Computed values

When a neutral aluminum vacancy (VAl) in hexagonal Ti4GaAlN2 in P-6m2 (32-atom supercell) is calculated with GGA-PBEsol, the density of states within about 0.4 eV of the Fermi level is 0.535 states/eV per atom.
We ran mBEEF on the (010) face of monoclinic Cu2SbTe3 in Cc (7.3 Å slab) and found that its work function is 5.3 eV.
When the (110) face of orthorhombic Ag2O3 in Fdd2 (16.2 Å slab) is calculated with r²SCAN, the calculated smallest direct gap is 0.230 eV.
We ran r²SCAN on monoclinic Co2RhPd12 in C2/m (remark: doubtful: the cells may be in different spin or electronic states, so their differences needn't come from the stated change) and found that its density of states within about 0.4 eV of the Fermi level is 1.121 states/eV per atom and its energy of mixing from RhPd4 and CoPd4 in the R-3m structure is -13.83 meV/atom.
We ran r2SCAN+D3(BJ)-ATM+SOC on a neutral V-on-Hf antisite in HfTa4VC4 in R-3m (40-atom cell) and found that its density of states within about 0.4 eV of the Fermi level is 0.366 states/eV per atom.
When the (100) surface of MnCo4Ni4 in I4/mmm (11.1 Å film) is calculated with HSE12 (remark: doubtful: it includes the strain energy of another functional's geometry), the surface energy is 1.9 J/m2.
When PbCdSn2Se2S2 in C2/m is calculated with MS-PBEl, the volume is 26 Å³/atom.
When monoclinic V2Se3SH2 in Pm is calculated with rev-vdW-DF2, the hole mass (harmonic mean over directions) is 2.024 m_e, the median energy of the optical transitions is 3.156 eV and the energy of mixing from VSe2H and VS2H in the R3m structure is -0.198 meV/atom.
When substitutional cadmium on the potassium site (CdK) in rhombohedral KIO3 in R3c (sublattice concentration 1/6) is calculated with PET-OMat-S (machine-learned potential), the substitution energy is 2.4 eV.
We ran HSEsol+SOC on the (110) surface of RuPdAs in F-43m (12.1 Å film) (remark: doubtful: it includes the strain energy of another functional's geometry) and found that its surface energy is 1.7 J/m2.
We ran GGA-PBEsol on the (100) surface of Ti5Te in Cmmm (4.0 Å film) and found that its work function is 3.9 eV.
We ran r²SCAN on P substituting for S (site 4 of 5) in Hg2Zn6S5Se3 in P3m1 (1 in 15) and found that its substitution energy is 2.3 eV.
We ran HSEsol on Co2FeSi in Fm-3m and found that its density of states within about 0.4 eV of the Fermi level is 0.111 states/eV per atom, its spin polarisation near the Fermi level is 99.85 % and its largest spin moment on one atom is 3.291 μB. In experiments on Co2FeSi (Fm-3m), the ordered moment is 2.6 μB (L2_1 full Heusler, for Fe, 300 K, XMCD at L2).
We ran HSE on a (100) film of AgZnVO4 (≈8 Å thick, O → S substitution at the outermost O sites) and found that its calculated band gap is 2.7 eV.
When the (10-10) face of H-phase Ti2AlN (10.3 Å slab) is calculated with r²SCAN, the density of states within about 0.2 eV of the Fermi level is 0.703 states/eV per atom.
When orthorhombic MgCo2P2 in Fmmm is calculated with HSE, the density of states within about 0.4 eV of the Fermi level is 0.337 states/eV per atom.